Crystal, Symmetry, Case, Method, Remark, Result, experimental value
Ag7Zn2Ga2, Imm2, "(010) surface, 17.6 Å film", DFT-r2SCAN, -, average nearest-neighbour interatomic distance 2.680 angstrom; extent of the slab's atomic coordinates along the surface normal 16.35 angstrom; shortest interatomic distance 2.640 angstrom, -
trigonal Y₃RuAl₃Sn₂, No. 157, "neutral Ru_Al, calculated in a cell of 27 atoms", DFT-r2SCAN, -, average outward displacement of the defect's nearest neighbors -0.036 angstrom; maximum atomic displacement in the host lattice 0.155 angstrom, -
orthorhombic CsBi₂F₇, No. 65, -, HISS, -, conduction-band effective mass 0.59 m0, -
orthorhombic LaWB₄, No. 65, -, PBEsol+SOC, -, density of states N(E) averaged over approximately EF ± 0.4 eV 0.148 states/eV per atom, -
B2 ScZn, No. 221, -, DFT-PBEsol, -, V/N 18 Å³ per atom, volume = 18.80 Å³/atom (diffraction)
AlGaSiO5, Cmc21, -, DFT-PBEsol, -, enthalpy of formation -2.6 eV per atom, -
monoclinic InSeS, No. 14, "Hg_In, site fraction 1/8", DFT-HSE06, doubtful: it includes the strain energy of another functional's geometry, substitution energy E_sub 2.3 eV, -
rhombohedral ordered Mg₀.₂₅Cd₀.₅Zn₀.₂₅S, No. 160, "(11-20) surface, 10.0 Å thick film", GAM, -, valence band maximum below the vacuum level 6.1 eV, -
monoclinic ordered In₀.₅Ga₁.₅Al₂NP₃, No. 8, -, DFT-HSE06, -, computed VBM–CBM gap 0.0 eV, -
hexagonal InBiO₂, No. 194, "(10-10) surface, 11.6 Å thick film", DFT-PBEsol, doubtful, density of states N(E) averaged over approximately EF ± 0.2 eV 0.132 states/eV per atom, -
BaRhBiO6, P312, "neutral Bi interstitial, 27-atom cell, from the pure elements", vdW-DF2, doubtful: it includes the strain energy of another functional's geometry, formation energy 0.1 eV, -
orthorhombic Fe₂Pd₃Ni₃, No. 47, "neutral Pd_Fe, calculated in a cell of 32 atoms", DFT-r2SCAN, -, density of states N(E) averaged over approximately EF ± 0.4 eV 0.670 states/eV per atom; spin polarisation in the vicinity of the Fermi level -60.65 %; net magnetic moment of the simulation cell (spin only) 36.3 Bohr magnetons; maximum local spin moment 3.410 Bohr magnetons, -
rock-salt NdP, -, "(001) surface, 11.5 Å thick film", DFT-r2SCAN, doubtful: the cell isn't fully relaxed, surface energy σ 0.7 J/m², -
Sc3Pd7, C2/m, "(100) surface, 7.0 Å film", MACE-MPA-0 (machine-learned potential), -, surface energy σ 1.3 J/m², -
W2B, I4/mcm, -, DFT-HSE06, -, density of states N(E) averaged over approximately EF ± 0.4 eV 0.412 states/eV per atom, -
cubic ordered BaTe₀.₂₅Se₀.₇₅, No. 229, -, MS-PBEl, -, hole effective mass (harmonic mean over directions) 0.351 m0, -
triclinic CoPt₄Cu₅, No. 2, "(001) surface, 11.3 Å thick film", DFT-HSE06, -, computed VBM–CBM gap 0.0 eV, -
tetragonal MgWRh₂, No. 123, -, PET-OMat-S (machine-learned potential), -, bulk modulus 166 GPa, -
Hf3Zr2C2N3, R3m, "Ta substituting for Zr (next to 6 N), 16.7% Ta", DFT-r2SCAN, -, lattice parameter along the a axis 3.246 angstrom; c-axis length 39.62 angstrom; average of the 6 shortest interatomic distances from the doping site 2.237 angstrom; relative change in volume per atom -0.956 %, -
tetragonal U₂Cu₂As₃O, No. 129, "Si_As (site 3 of 3), 8.33% Si-doped", DFT-HSE06, -, net magnetic moment of the simulation cell (spin only) 17.25 Bohr magnetons; maximum local spin moment 1.985 Bohr magnetons, -
hexagonal Sr₃CoC₃N₃, No. 176, -, DFT-PBEsol, -, enthalpy of formation -0.7 eV per atom, -
triclinic Ba₂Ag₂Se₃, No. 2, "Cd_Ag (site 2 of 2), site fraction 1/8", DFT-HSE06, -, substitution energy E_sub 0.8 eV, -
triclinic MnAu₂Ag₆, No. 2, -, DFT-r2SCAN, -, density of states N(E) averaged over approximately EF ± 0.4 eV 0.291 states/eV per atom; spin polarisation in the vicinity of the Fermi level -12.42 %; maximum local spin moment 4.367 Bohr magnetons, -
tetragonal Co₂Ni, No. 141, "(101) surface, 10.3 Å thick film", DFT-r2SCAN, -, average nearest-neighbour interatomic distance 2.416 angstrom; extent of the slab's atomic coordinates along the surface normal 9.927 angstrom; shortest interatomic distance 2.376 angstrom, -
orthorhombic ScTeS, No. 63, "neutral Te_Sc, 36 atoms per supercell, pure elements as reference", DFT-PBEsol, -, formation energy 5.1 eV, -
monoclinic ordered In₀.₄Al₀.₆P₀.₂As₀.₈, No. 8, -, DFT-PBEsol, -, bulk modulus 68 GPa, -
rhombohedral Tl₂Cr₂PbO₈, No. 166, -, DFT-HSE06, -, computed widest band gap in the vicinity of the Fermi level 3.094 eV; computed energy gap between occupied and unoccupied states 3.094 eV, -
ReSTe, F-43m, "Cd substituting for Re, 1 in 16", DFT-HSE06, doubtful: it includes the strain energy of another functional's geometry, substitution energy E_sub 2.9 eV, -
Sr3Ag2, R-3, -, DFT-HSE06, -, density of states N(E) averaged over approximately EF ± 0.4 eV 0.628 states/eV per atom, -
tetragonal Zr₂CuAs₄, No. 115, -, AM05, -, density of states N(E) averaged over approximately EF ± 0.4 eV 0.276 states/eV per atom, -
hexagonal VCu₂, No. 191, "(10-10) surface, 7.2 Å thick film", r2SCAN+rVV10, -, density of states N(E) averaged over approximately EF ± 0.2 eV 0.926 states/eV per atom, -
half-Heusler HfRhAs, -, "(110) surface, 10.6 Å thick film", DFT-HSE06, -, computed minimum direct energy gap 0.190 eV, -